DFT results

When zinc-blende ZnSe(1 1 0) (12.2 Å film) is calculated with PBE+SOC, the ionization potential (IP) is 5.64 eV. Experiment gives it an ionisation energy of 6.82 eV ((110) face).
When a sheet of AlGaTe2 is calculated with r2SCAN, the ionization potential (IP) is 5.17 eV.
When In3P2Sb(0 1 0) (Imm2) (6.4 Å film) is calculated with r2SCAN, the ionization potential (IP) is 4.73 eV.
We ran HSE06@PBE on Sr2Ca2SiGe(1 0 0) (Pmn2_1) (9.8 Å film) and found that its ionization potential (IP) is 3.06 eV.
When an isolated sheet of Ga4TeSe2S (P2/m) (2 layers) is calculated with PBE0@PBE, the ionization potential (IP) is 6.00 eV.
We ran PBEsol on B2 RbBr(1 1 0) (8.6 Å film) and found that its ionization potential (IP) is 5.22 eV.
We ran LDA on ScGaN2(11-20) (P3m1) (6.7 Å film) and found that its ionization potential (IP) is 4.58 eV.
When phenacite-type Ge3N4(0001) (6.2 Å film) is calculated with PBE, the ionization potential (IP) is 6.00 eV.
We ran PBE+D3(BJ) on CdZnSe2(11-20) (P3m1) (4.2 Å film) and found that its ionization potential (IP) is 6.05 eV.
When the (010) surface of ScAlN2 (Cm) (15.2 Å film) is calculated with PBE, the ionization potential (IP) is 4.48 eV.
When LiAlO2(0 0 1) (P4_12_12) (4.7 Å film) is calculated with PBEsol, the ionization potential (IP) is 6.10 eV.
We ran WC on the (001) surface of diamond cubic Si (Fd-3m) (8.2 Å film, hydrogen-capped) and found that its ionization potential (IP) is 5.14 eV.